First-principles data

CuAlSSe in Cc, No. 9
functional: PET-OMAD-S+D3(BJ) (machine-learned potential)
bulk modulus B<sub>0</sub>: 85 GPa

Cs<sub>2</sub>Ca<sub>2</sub>BrCl<sub>5</sub> in I4/mmm, No. 139
functional: PBE
bulk modulus B<sub>0</sub>: 23 GPa

Hf<sub>4</sub>ZrTi<sub>3</sub>S<sub>16</sub> in P-3m1, No. 164
functional: PBE+D3(BJ)
bulk modulus B<sub>0</sub>: 41 GPa

HfZr<sub>3</sub>C<sub>2</sub>N<sub>2</sub> in Cm, No. 8
functional: PET-OMat-S (machine-learned potential)
bulk modulus B<sub>0</sub>: 233 GPa

Al<sub>4</sub>InAs<sub>3</sub>Sb<sub>2</sub> in Cm, No. 8
functional: PET-MAD-S 1.6 (machine-learned potential)
bulk modulus B<sub>0</sub>: 57 GPa

Si4GeC2Sn in P3m1
functional: PET-MAD-S 1.6 (machine-learned potential)
bulk modulus B<sub>0</sub>: 106 GPa

WMoSi<sub>4</sub> in Cmmm, No. 65
functional: PBEsol
bulk modulus B<sub>0</sub>: 226 GPa

Zn3PbSn2As2P4 in I212121
functional: PET-MAD-S 1.6 (machine-learned potential)
bulk modulus B<sub>0</sub>: 63 GPa

Ge<sub>2</sub>SnSiO<sub>8</sub> in P1, No. 1
functional: PBEsol
bulk modulus B<sub>0</sub>: 25 GPa

Li<sub>2</sub>ZnCdAs<sub>2</sub> in P-4m2, No. 115
functional: PBE
bulk modulus B<sub>0</sub>: 51 GPa

ZrTiO<sub>4</sub> in Pmc2<sub>1</sub>, No. 26
functional: PBEsol
bulk modulus B<sub>0</sub>: 43 GPa
experiment: ZrTiO4 (columbite-type (alpha-PbO2), disordered cations, Pbcn): bulk modulus = 144 GPa (ceramic, 300 K, high-pressure x-ray diffraction)

InGaBi<sub>2</sub> in P3m1, No. 156
functional: MACE-MPA-0 (machine-learned potential)
bulk modulus B<sub>0</sub>: 34 GPa

YAlSc<sub>8</sub>N<sub>10</sub> in Cmmm, No. 65
functional: PET-OMat-S (machine-learned potential)
bulk modulus B<sub>0</sub>: 190 GPa

BaSr<sub>2</sub>CdGe<sub>4</sub>Si in Cm, No. 8
functional: PET-MAD-S 1.6 (machine-learned potential)
bulk modulus B<sub>0</sub>: 45 GPa

Si5C3SnGe in Cm
functional: MACE-MPA-0 (machine-learned potential)
bulk modulus B<sub>0</sub>: 115 GPa

SnSi<sub>2</sub>Ge<sub>3</sub> in P3m1, No. 156
functional: PBEsol
bulk modulus B<sub>0</sub>: 68 GPa

Ti<sub>4</sub>Ni<sub>4</sub>SiGe<sub>3</sub> in Pm, No. 6
functional: SevenNet-l3i5 (machine-learned potential)
bulk modulus B<sub>0</sub>: 159 GPa

LaThRu<sub>6</sub>B<sub>4</sub> in P6/mmm, No. 191
functional: PET-MAD-S 1.6 (machine-learned potential)
bulk modulus B<sub>0</sub>: 208 GPa

Li<sub>2</sub>TaNbO<sub>6</sub> in R3, No. 146
functional: CHGNet 0.3.0 (machine-learned potential)
bulk modulus B<sub>0</sub>: 99 GPa

Al5GaAs4Sb2 in P1
functional: PET-OMat-S+D3(BJ) (machine-learned potential)
bulk modulus B<sub>0</sub>: 65 GPa

MgCdSSe in P3m1
functional: SevenNet-0 (machine-learned potential)
bulk modulus B<sub>0</sub>: 45 GPa

W<sub>3</sub>Ge<sub>2</sub>Si<sub>4</sub> in Fmm2, No. 42
functional: PET-OMat-S (machine-learned potential)
bulk modulus B<sub>0</sub>: 198 GPa

orthorhombic Hg4SeTeS2 in Pmm2, #25
functional: PBEsol
bulk modulus B<sub>0</sub>: 52 GPa

Nb<sub>4</sub>Zn<sub>2</sub>AgAl<sub>6</sub>Si<sub>3</sub> in Pmm2, No. 25
functional: PET-OMat-S (machine-learned potential)
bulk modulus B<sub>0</sub>: 128 GPa

Cd<sub>3</sub>HgSe<sub>2</sub>S<sub>2</sub> in Pm, No. 6
functional: Stillinger-Weber (force field)
bulk modulus B<sub>0</sub>: 58 GPa

Co<sub>3</sub>Cu<sub>2</sub> in P-3m1, No. 164
functional: MACE-MPA-0 (machine-learned potential)
bulk modulus B<sub>0</sub>: 162 GPa

YCuZn<sub>2</sub> in Fm-3m, No. 225
functional: MACE-MPA-0 (machine-learned potential)
bulk modulus B<sub>0</sub>: 75 GPa

ScBi<sub>2</sub>FeO<sub>6</sub> in R3, No. 146
functional: r2SCAN
remark: not the ground state
bulk modulus B<sub>0</sub>: 97 GPa

monoclinic Al1 As1 Ga2 In1 P1 Sb2 in Cm
functional: PBEsol
bulk modulus B<sub>0</sub>: 60 GPa

BPS4 in I-4
functional: LDA
bulk modulus B<sub>0</sub>: 46 GPa

Y<sub>4</sub>P<sub>2</sub>Se<sub>2</sub>S in P-42m, No. 111
functional: PBE
bulk modulus B<sub>0</sub>: 43 GPa

BaPbAlTaO<sub>6</sub> in F-43m, No. 216
functional: MACE-MPA-0 (machine-learned potential)
bulk modulus B<sub>0</sub>: 163 GPa